According to HSE06@PBE, YKS2 (space group R-3m) (under 2 GPa pressure) has a calculated bandgap energy of 3.26 eV. In experiments on YKS2 (R-3m), the band gap is 4.01 eV (doped, band edge in photoluminescence excitation). According to GGA-PBEsol, RbBiS2 (space group R-3m) (on the lattice of RbYS2) has a mean nearest-neighbor separation of 2.903 angstrom and an avg. NN distance at the Bi site (6 neighbors) of 2.805 angstrom. At the GGA-PBEsol level, AlWC2 (space group P3m1) shows a near-Fermi-level density of states (DOS, window half-width ≈ 0.2 eV) of 0.425 states/eV per atom, an avg. Fermi velocity v_F of 3.279 10⁵ m/s, a shear modulus (VRH average) of 64.33 GPa, a Hill-averaged Young's modulus of 173.4 GPa, a C11 of 291.6 GPa and a C12 of 141.1 GPa. At the HSEsol level, α-GaCuO2 (under 20 GPa pressure) shows a calculated lowest direct bandgap of 3.814 eV. When GaCuO2 (Pna21) at ambient pressure is measured, the band gap is 1.47 eV (powder, diffuse reflectance absorption edge).